Simulation summary

Ga3AsSb2 in P3m1, (11-20) surface, 8.5 Å film by DFT (PBE) (remark: doubtful: it includes the strain energy of another functional's geometry) => surface energy per unit area 0.44 J m⁻²
cadmium mercury telluride (CdHg$_2$Te$_3$) in Imm2, (010) surface, 20.7 Å slab by DFT (PBE) => calculated minimum direct band gap 0.354 eV
BaSrF$_2$Cl$_2$ in Imma by SevenNet-l3i5+D3(BJ) (machine-learned potential) => transverse sound velocity v$_t$ of the polycrystalline aggregate 2.131 km s⁻¹, Debye temperature derived from elastic moduli 254.4 K
scandium indium aluminum nitride (Sc$_3$InAlN$_5$) in I4mm, (110) surface, 8.8 Å slab by RPBE (remark: doubtful: it includes the strain energy of another functional's geometry) => surface energy per unit area 0.66 J m⁻²
Co-Cu compound CoCu$_3$ in Pm-3m by DFT (PBEsol) => Debye temperature derived from elastic moduli 372.0 K
NaTl-type LiZn in Fd-3m, (111) surface, 3.5 Å slab by PET-OMAD-S (machine-learned potential) => surface energy per unit area 0.61 J m⁻²
wurtzite ZnTe in P6$_3$mc, (10-10) surface, 11.1 Å slab by PBE+D3(BJ) (remark: doubtful: it includes the strain energy of another functional's geometry) => surface energy per unit area 0.42 J m⁻² [measured: ZnTe (F-43m): surface energy = 0.56 J/m² ((110) face, fracture energy, fracture experiments)]
B20 RuGe, (001) surface, 9.7 Å slab by DFT (PBEsol) => workfunction 4.66 eV
Ta2W2MoN5 in P3m1, neutral Ta vacancy (site 1 of 2), 40-atom cell by DFT (PBEsol) => density of electronic states g(E) within roughly 0.4 eV on either side of the Fermi level 0.409 states/eV per atom
Co-Bi compound CoBi in P6$_3$/mmc, neutral cobalt vacancy defect (Vac$_{\mathrm{Co}}$), 32-atom host supercell by r2SCAN meta-GGA => mean radial shift ⟨Δr⟩ of the defect's first neighbours (negative if inward) -0.001 Å, largest displacement of a host atom 0.023 Å
EuO in Fm-3m, (110) surface, 8.8 Å film by r2SCAN meta-GGA (remark: doubtful) => density of electronic states g(E) within roughly 0.2 eV on either side of the Fermi level 0.623 states/eV per atom, DOS spin polarization near E$_F$ 99.17 %
lead ruthenium oxide (PbRuO$_4$) in P-42$_1$m, (100) surface, 4.7 Å slab by DFT (PBEsol) => mean nearest-neighbor separation 1.876 Å, extent of the slab's atomic coordinates along the surface normal 4.539 Å, shortest nearest-neighbor distance 1.691 Å
lithium aluminum sulfide (LiAlS$_2$) in R3m, (11-20) surface, 11.3 Å slab by vdW-DF-cx => CBM depth below vacuum 3.70 eV
WMoS4 in Cm, sheet, 1 layer by PBE0@PBE => calculated minimum direct band gap 3.065 eV [measured: bulk WMoS4 (alloy, P63/mmc): smallest direct gap = 1.85 eV (photoluminescence)]
yttrium aluminum nitride (YAl$_4$N$_5$) in Immm by PET-MAD-S 1.6 (machine-learned potential) => max. Γ phonon freq. (computed cell) 820.3 cm^-1
BiSbCr2O6 in R3 by DFT (PBE) (remark: doubtful: the cell and its end members may not have kept one structure) => formation energy referenced to the R32 phases of BiCrO$_3$ and SbCrO$_3$ -4.723 meV atom⁻¹
Hf2Te3S3, Zr substituting for Hf (10-fold site) in a sheet, under +1% of biaxial strain in its plane, 25% Zr by DFT (PBE) => workfunction 4.72 eV
sodium bismuth hydride (NaBiH$_6$) in R-3, tin-on-bismuth substitution (Sn$_{\mathrm{Bi}}$), site fraction 1/4 by PBE+D3 (remark: doubtful: it includes the strain energy of another functional's geometry) => energy of substitution -0.60 eV
Si$_2$GeN$_4$ in P2$_1$/m, (010) surface, 4.4 Å slab by DFT (PBEsol) => ionization potential 5.95 eV
Zn2C in P42/mnm, (001) surface, 6.6 Å film by r2SCAN meta-GGA => workfunction 5.05 eV
Ba-Pb compound BaPb$_3$ in R-3m, (0001) surface, 22.9 Å slab by DFT (PBEsol) => density of electronic states g(E) within roughly 0.2 eV on either side of the Fermi level 0.508 states/eV per atom
Nb-W-Al compound NbWAl$_6$ in Cmmm, tin-on-aluminum substitution (Sn$_{\mathrm{Al}}$) (site 1 of 3), site fraction 1/24 by rev-vdW-DF2 (remark: doubtful) => density of electronic states g(E) within roughly 0.4 eV on either side of the Fermi level 0.382 states/eV per atom
scandium aluminum nitride (Sc$_5$Al$_3$N$_8$) in C2/m, neutral scandium vacancy defect (Vac$_{\mathrm{Sc}}$) (site 2 of 3), pure-element reservoirs, 32-atom supercell by DFT (PBEsol) (remark: doubtful) => energy of formation 8.79 eV
Ti-Nb-Ru-Al compound TiNbRu$_4$Al$_2$ in R-3m, hafnium-on-niobium substitution (Hf$_{\mathrm{Nb}}$), site fraction 1/4 by DFT (PBEsol) => energy of substitution -0.12 eV